First-principles data

| compound | space group | case | functional | theoretical electronic band gap [eV] | measured |
|---|---|---|---|---|---|
| Cu2ZnGeTe4 | I-42m | - | HISS | 0.80 | - |
| YVS4 | P-1 | at 3 GPa | rVV10 | 1.08 | - |
| gold(I) bromide (AuBr) | I4_1/amd | in the unit cell of AuCl | r²SCAN | 1.63 | - |
| NiIr5 | P-6m2 | in the unit cell of NiCu5 | HSE | 0.00 | - |
| lithium platinate (Li2PtO3) | C2/m | - | B3LYP | 4.04 | band gap = 2.3 eV (UV-visible reflectance) |
| Zn4SSe3 | Cm | - | HSE | 2.54 | - |
| Co2NiAl | P4/mmm | - | PBEsol+DMFT | 0.00 | - |
| Sc2YAl2N5 | R-3m | - | MS2 | 0.72 | - |